formula  symmetry  case  functional  result  measured
monoclinic ZnBr₃  C2  -  DD-PBE0  calculated min. direct gap 4.586 eV  -
monoclinic Bi₃CuO₆  P2/m  -  PBEsol+U  calculated min. direct gap 0.584 eV  -
trigonal ScAcTeO₆  P312  +2% strain along [0001], no Poisson relaxation  HSE  calculated min. direct gap 4.839 eV; strain energy 2.910 meV/atom; applied uniaxial stress (σ > 0 for tension) 3.161 GPa  -
trigonal Al₂B₄As₃Sb₃  P3m1  -  LDA  calculated min. direct gap 0.446 eV  -
monoclinic Li₂KCsO₂  Cm  using the CsKIn₂O₂ cell parameters  DD-r2SCANH  calculated min. direct gap 3.998 eV  -
LaGeN2F  Cmcm  -0.8% uniaxial strain along [100]  r²SCAN  calculated min. direct gap 1.900 eV  -
SrPb5Te6  C2/m  +3% biaxial strain in the (010) plane  GGA-PBEsol  calculated min. direct gap 0.985 eV  -
trigonal Zn₄Cd₂S₃Se₃  P3m1  -  DD-RSH-CAM  calculated min. direct gap 2.222 eV  -
CsAgC2  P4/mmm  -  DD-r2SCANH  calculated min. direct gap 4.681 eV  -
PtSiS  Pca21  at 15 GPa  HSE  calculated min. direct gap 2.674 eV  -
cubic ZnMg₃Se₄  P4̄3m  -  HSE  calculated min. direct gap 3.206 eV  -
fluorite CdF2  Fm-3m  -1.5% uniaxial strain along [111]  GGA-PBEsol  calculated min. direct gap 3.329 eV  unstrained CdF2 (Fm-3m): smallest direct gap = 8.4 eV
CaCd3O4  Pmmm  -  HSEsol  calculated min. direct gap 1.656 eV  -
InAl2N3  I-4m2  +3% uniaxial strain along [110]  LDA  calculated min. direct gap 1.669 eV  -
tetragonal TiAg₂BeSe₄  I4̄  under an applied pressure of 2 GPa  TPSS  calculated min. direct gap 1.441 eV  -
rhombohedral Mg₅SSe₄  R3m  -  HSE  calculated min. direct gap 3.643 eV; orientationally averaged effective hole mass (harmonic average) 0.661 m₀  -
CuInSSe  I212121  -  PBE0  calculated min. direct gap 1.595 eV  CuInSSe (alloy, I-42d): band gap = 1.2 eV
Cd4SSeTe2  P3m1  -  HSE  calculated min. direct gap 0.978 eV  -
GaAlAs2  R3m  -  HSE12s  calculated min. direct gap 1.964 eV  -
rhombohedral InScN₂  R3̄m  (0001) plane strained biaxially by +2.4%, remaining dimensions unchanged  DD-RSH-CAM  calculated min. direct gap 2.949 eV  -
rhombohedral Zn₂Mg₃O₅  R3̄m  -  DD-r2SCANH  calculated min. direct gap 6.265 eV  -
tetragonal In₄ScN₅  I4̄m2  -  HSE  calculated min. direct gap 1.269 eV  -
tetragonal AlGaSb₂  P4̄m2  -  B3PW91  calculated min. direct gap 1.467 eV  -
rhombohedral Cd₃Mg₂SeTe₄  R3m  -  r2SCAN+rVV10  calculated min. direct gap 1.075 eV  -